Computed values

crystal & symmetry & case & method & remark & result & observed \\
\hline
AgCu8(0001) & R-3, rhombohedral & 6.3 Å film & r2SCAN+SOC & doubtful: it includes the strain energy of another functional's geometry & surface energy 1.6 J/m² & - \\
Sc2HfGe2 & P4/mbm & (100) surface, 10.7 Å film & HSE06 & doubtful: it includes the strain energy of another functional's geometry & surface energy 2.0 J/m² & - \\
Au2Zn2In & P4/mbm & (100) surface, 7.8 Å film & HISS+SOC & - & work function 4.6 eV & - \\
Zn3CdSSe2Te & Ima2, orthorhombic & - & B3LYP & - & calculated band gap 1.7 eV & - \\
Mg3La4Ge & P4/mmm, tetragonal & Cd replacing Mg (Cd(Mg)) (14-fold site), 1 in 12 & HSE06 & - & substitution energy -0.4 eV & - \\
Ba2ZnO2Cl2 & C2/m & neutral O vacancy, 28-atom cell, from the pure elements & MACE-MPA-0 (machine-learned potential) & - & defect formation energy 4.4 eV & - \\
KNaZnO2(110) & C2/c, monoclinic & 9.7 Å film & PBEsol & - & ionization potential 3.0 eV & - \\
Sc3RhPd2Ga3(10-10) & P-62m, hexagonal & 6.3 Å film & r2SCAN & - & mean distance to the nearest neighbour 2.603 Å; distance between the film's outermost nuclei 4.544 Å; shortest distance between two atoms 2.545 Å & - \\
GeAs2Te4 & R-3m, rhombohedral & Tl replacing Ge (Tl(Ge)), 1 in 4 & r2SCAN & doubtful: it includes the strain energy of another functional's geometry & substitution energy -0.1 eV & - \\
LaAu & Pnma & (001) surface, 11.8 Å film & PBEsol & - & density of states within about 0.2 eV of the Fermi level 1.097 states/eV per atom & - \\
TaMn(110) & Pm-3m, cubic & 6.4 Å film & optB88-vdW & - & net moment 0.4 μB per atom & - \\
Pb2SSe(101) & I41/amd, tetragonal & 10.7 Å film & HSEsol & - & electron affinity 3.3 eV & - \\
ScAuIn5 & P4/mmm, tetragonal & Hg replacing In (Hg(In)) (11-fold site), 1 in 20 & HSE06 & - & density of states within about 0.4 eV of the Fermi level 0.362 states/eV per atom & - \\
MnCO3 (manganese carbonate) & P2/c, monoclinic & - & LC-ωPBE & not the ground state & calculated widest gap near the Fermi level 10.30 eV; calculated gap between filled and empty levels 10.30 eV; largest spin moment on one atom 4.617 μB & MnCO3 (calcite, R-3c): ordered moment = 5 μB (for Mn) \\
trirutile-type nickel tantalate & - & Mn replacing Ta (Mn(Ta)), 1 in 8 & HISS & doubtful & net spin moment of the cell 10 μB & - \\
Mg4MnNi7 & C2221, orthorhombic & middle pair & PBEsol & - & density of states within about 0.4 eV of the Fermi level 0.841 states/eV per atom; largest spin moment on one atom 2.727 μB; interaction energy of the pair (negative for attraction) 0.052 eV & - \\
Cr8Ru5(10-11) & R-3m, rhombohedral & 7.9 Å film & PBEsol & - & surface energy 3.3 J/m² & - \\
Ta2Pd & P4/nmm, tetragonal & - & rVV10 & - & energy of formation -0.2 eV per atom & - \\
SrInGaS4 & I222, orthorhombic & - & PET-MAD-S 1.6 (machine-learned potential) & - & energy of mixing from SrIn2S4 and SrGa2S4 in the I422 structure 2.277 meV/atom & - \\
chalcopyrite CuGaSe2 & I-42d & Cr substituting for Cu, 1 in 8 & HSE06 & - & calculated gap between filled and empty levels 0.668 eV; net spin moment of the cell 5 μB; largest spin moment on one atom 4.106 μB & - \\
TiHf2NbC4 & P2/m & neutral Nb vacancy, 32-atom cell & r2SCAN & - & mean outward shift of the defect site's first shell of neighbours 0.094 Å; largest shift of a host atom 0.101 Å & - \\
Mg3Y2Sc(110) & P4/mmm, tetragonal & 10.4 Å film & PET-OMAD-S (machine-learned potential) & - & surface energy 0.9 J/m² & - \\
MgTi2Pd4Zn & R-3m, rhombohedral & neutral vacancy on the Pd sublattice (V(Pd)) (8-fold site), 32-atom cell, from the pure elements & HSE06 & doubtful: it includes the strain energy of another functional's geometry & defect formation energy 2.0 eV & - \\
MgPt2AlGa & Fmm2 & - & r2SCAN & - & density of states within about 0.4 eV of the Fermi level 0.363 states/eV per atom; energy of mixing from MgPt2Ga2 and MgPt2Al2 in the Pmmn structure -1.510 meV/atom & - \\
Sr6AgIn & C2/m, monoclinic & neutral vacancy on the Sr sublattice (V(Sr)) (13-fold site), 32-atom cell & r2SCAN & - & mean outward shift of the defect site's first shell of neighbours -0.001 Å; largest shift of a host atom 0.571 Å & - \\
ScPdAuZn & F-43m & - & r2SCAN & - & lattice constant a 6.420 Å; density 10.38 g/cm³; mean distance to the nearest neighbour 2.780 Å; shortest distance between two atoms 2.780 Å & - \\
Zn3Ta2O8 & C2/c, monoclinic & - & HISS & - & calculated widest gap near the Fermi level 6.383 eV; calculated gap between filled and empty levels 6.383 eV & band gap = 4.5 eV (powder, UV-Vis diffuse reflectance) \\
Y6BSe3S2 & C2/m, monoclinic & - & r2SCAN & - & energy of formation -2.0 eV per atom & - \\
Sr2SiO4 & P21/m & (100) surface, 10.4 Å film & HSE06 & - & ionization potential 6.4 eV & - \\
Ba2In2O5 & C2/m & - & optB86b-vdW & doubtful & hole mass (harmonic mean over directions) 1.396 m_e & - \\
Y4SiSb2 & I-42d, tetragonal & Ti replacing Y (Ti(Y)), 1 in 16 & r2SCAN & - & density of states within about 0.4 eV of the Fermi level 0.582 states/eV per atom; spin polarisation near the Fermi level 16.23 %; net spin moment of the cell 8.034 μB; largest spin moment on one atom 1.635 μB & - \\
Cs4Mg2Cd2Sb3As & Fmm2, orthorhombic & - & PET-OMat-S (machine-learned potential) & - & shear modulus (Hill average) 11.11 GPa; Young's modulus (Hill average) 27.05 GPa; highest zone-centre vibration of the computed cell 221.0 cm⁻¹; energy of mixing from Cs2MgCdAs2 and Cs2MgCdSb2 in the P-4m2 structure 6.696 meV/atom; Poisson's ratio (Hill average) 0.218; longitudinal speed of sound in a polycrystal 2.556 km/s & - \\